Tl5Te3 (I4/mcm): calculated and measured properties

Density
- measured: 9.29 g/cm³ (Cr5B3 type, X-ray density, X-ray diffraction)
- calculated, r²SCAN: 8.87 g/cm³
- calculated, GGA-PBE: 8.66 g/cm³
- calculated, GGA-PBEsol: 9.513 g/cm³
- calculated, r2SCAN+rVV10: 9.19 g/cm³

Lattice constant c
- measured: 12.589 Å (diffraction)
- calculated, GGA-PBEsol: 12.71 Å
- calculated, r²SCAN: 12.76 Å

Formation energy
- measured: -216.7 kJ/mol, or -0.2807 eV/atom (formation enthalpy, 298 K)
- measured: -220 kJ/mol, or -0.28 eV/atom (formation enthalpy, experimental value quoted from earlier work)
- measured: -215 kJ/mol, or -0.278 eV/atom (formation enthalpy, experimental value quoted from earlier work)
- calculated, GGA-PBE: -0.277 eV/atom
- calculated, r2SCAN+rVV10: -0.338 eV/atom
- calculated, r²SCAN: -0.347 eV/atom